Calculated properties

Fe-Co-Al compound Fe<sub>2</sub>Co<sub>2</sub>Al<sub>7</sub> [C2/m, #12] | DFT-r2SCAN | bulk elastic modulus 137 GPa
Gd2CoSn6 [Cmmm] | DFT-r2SCAN | bulk elastic modulus 67 GPa
A15 Nb<sub>3</sub>Si [Pm-3n, #223] | DFT-PBEsol | bulk elastic modulus 193 GPa
CoAgPO<sub>4</sub> [P-1, #2] | r²SCAN+U | bulk elastic modulus 92 GPa
Tb<sub>5</sub>BS<sub>4</sub> [I4/m, #87] | r²SCAN+rVV10 | bulk elastic modulus 99 GPa
NpO2F2 [R-3m] | r²SCAN+rVV10 | bulk elastic modulus 44 GPa
AgSbTe2 [P4/mmm] | r²SCAN+rVV10 | bulk elastic modulus 60 GPa; vs measured: AgSbTe2 (rocksalt (B1), disordered Ag/Sb, Fm-3m): bulk modulus = 45 GPa (powder, 300 K, high-pressure X-ray diffraction)
Er3NiGaS7 [P63] | r²SCAN+rVV10 | bulk elastic modulus 74 GPa